First-principles data

## NaBO2 in #167
r²SCAN0 results
lattice constant a: 11.805 Å
lattice constant c: 6.314 Å
measured: a = 11.94, c = 6.49 Å

## Tb4GaSbS9 in #41
vdW-DF3-opt2 results
lattice constant a: 13.477 Å
lattice constant b: 13.766 Å
lattice constant c: 13.989 Å
measured: a = 13.53, b = 13.85, c = 14.05 Å (293 K, diffraction, on the paper's own axes)

## antifluorite K2Se
DFT-HSE06 results
lattice constant a: 7.697 Å
measured: a = 7.68 Å (fluorite, X-ray diffraction)

## NaYbP2S6 in #2
r²SCAN+D3 results
lattice constant a: 6.830 Å
lattice constant b: 7.039 Å
lattice constant c: 9.072 Å
cell angle α: 87.47 degrees
cell angle β: 87.66 degrees
cell angle γ: 88.47 degrees

## chalcopyrite MnGeAs2
HSE06+D3 results
lattice constant a: 5.795 Å
lattice constant c: 10.893 Å

## beta-HfB2O5
DFT-PBE results
lattice constant a: 4.424 Å
lattice constant b: 6.961 Å
lattice constant c: 9.041 Å
cell angle β: 90.63 degrees
measured: a = 4.385, b = 6.906, c = 8.976 Å (X-ray diffraction, on the paper's own axes)

## Cs2Hg6S7 in #102
MS2 results
lattice constant a: 14.103 Å
lattice constant c: 4.211 Å
measured: a = 14.063, c = 4.189 Å (tetragonal, 215 K)

## chalcopyrite AgInS2 in I-42d
DFT-r2SCAN results
lattice constant a: 5.896 Å
lattice constant c: 11.329 Å
measured: a = 5.828, c = 11.19 Å (chalcopyrite, L.T., 298 K)

## BaV2O5(SeO3) in #62
PBE0 results
lattice constant a: 14.186 Å
lattice constant b: 5.346 Å
lattice constant c: 9.135 Å
measured: a = 13.929, b = 5.379, c = 8.985 Å (296 K, diffraction, on the paper's own axes)

## Cd4As2Br3 in #205
optB86b-vdW results
lattice constant a: 12.684 Å
measured: a = 12.625 Å (150 K, diffraction)

## pyrite-type ZnS2
DFT-PBEsol results
lattice constant a: 5.891 Å
measured: a = 5.954 Å (pyrite, synthesized under high pressure)

## HoPt3 in #221
BEEF-vdW results
lattice constant a: 4.136 Å
measured: a = 4.064 Å (X-ray powder diffraction)

## K2S in #225
BEEF-vdW results
lattice constant a: 7.522 Å
measured: a = 7.39 Å (fluorite, X-ray diffraction)

## Al2SiO4(OH)2 in #62
MS2 results
lattice constant a: 8.946 Å
lattice constant b: 8.528 Å
lattice constant c: 4.667 Å

## c-Hf3N4
rVV10 results
lattice constant a: 6.785 Å
measured: a = 6.702 Å (powder)

## Sr2CaWO6 in P21/c
vdW-DF2 results
lattice constant a: 5.876 Å
lattice constant b: 6.000 Å
lattice constant c: 10.226 Å
cell angle β: 125.18 degrees
measured: a = 5.77, b = 5.854 Å (powder X-ray diffraction, on the paper's own axes)

## tetragonal spinel LiZnNbO4
DFT-HSE06 results
lattice constant a: 6.078 Å
lattice constant c: 8.384 Å
measured: a = 6.082 Å (tetragonally distorted spinel)

## W5B21 in P63/m
HSE06+D3 results
lattice constant a: 8.878 Å
lattice constant c: 6.269 Å

## Li3N in P6/mmm
SCAN results
lattice constant a: 3.600 Å
lattice constant c: 3.849 Å
measured: a = 3.658, c = 3.882 Å (hexagonal)

## vacancy-ordered double perovskite Cs2SnI6
r²SCAN0 results
lattice constant a: 11.801 Å
measured: a = 11.642 Å (cubic K2PtCl6 type, 300 K, powder XRD)

## ZrCl4 in P2/c
PBE0 results
lattice constant a: 6.981 Å
lattice constant b: 8.275 Å
lattice constant c: 6.312 Å
cell angle β: 105.69 degrees
measured: a = 6.361, b = 7.407, c = 6.256 Å (X-ray diffraction, on the paper's own axes)

## Y3Sc2Al3O12 in #230
DFT (LDA) results
lattice constant a: 12.173 Å
measured: a = 12.271 Å (garnet)

## β-Ge3N4 in P63/m
PBE+D3 results
lattice constant a: 8.083 Å
lattice constant c: 3.098 Å
measured: a = 8.038, c = 3.074 Å (β)

## CdI2-type MgI2 in #164
DFT-HSE06 results
lattice constant a: 4.178 Å
lattice constant c: 7.683 Å
measured: a = 4.148, c = 6.894 Å (hexagonal)

## rock-salt MgS in #225
DFT-PBE results
lattice constant a: 5.230 Å
measured: a = 5.2 Å (cubic, 298 K)

## C15 HoRh2
PBE0 results
lattice constant a: 7.442 Å
measured: a = 7.426 Å (C15 Cu2Mg type)

## rhombohedral BiI3
DFT-r2SCAN results
lattice constant a: 7.701 Å
lattice constant c: 21.715 Å
measured: a = 7.512, c = 20.7 Å (polycrystal)

## karrooite (MgTi2O5) in Cmcm
DFT (LDA) results
lattice constant a: 3.695 Å
lattice constant b: 9.613 Å
lattice constant c: 9.877 Å
measured: a = 3.745, b = 9.749, c = 9.991 Å (powder XRD, on the paper's own axes)

## LaPt in #63
HSE06+D3 results
lattice constant a: 3.887 Å
lattice constant b: 10.874 Å
lattice constant c: 4.506 Å
measured: a = 3.974, b = 11.037, c = 4.558 Å (on the paper's own axes)

## Ca4LaO(BO3)3 in #8
DFT-PBEsol results
lattice constant a: 8.109 Å
lattice constant b: 15.974 Å
lattice constant c: 3.610 Å
cell angle β: 101.38 degrees
measured: a = 8.168, b = 16.081, c = 3.63 Å (X-ray diffraction, on the paper's own axes)

## HoAu3 in #59
LAK results
lattice constant a: 5.071 Å
lattice constant b: 6.452 Å
lattice constant c: 5.181 Å
measured: a = 4.966, b = 6.06, c = 5.086 Å (diffraction, on the paper's own axes)

## CaMgSi in Pnma
vdW-DF2 results
lattice constant a: 7.544 Å
lattice constant b: 4.453 Å
lattice constant c: 8.382 Å
measured: a = 7.475, b = 4.427, c = 8.315 Å (296 K, diffraction, on the paper's own axes)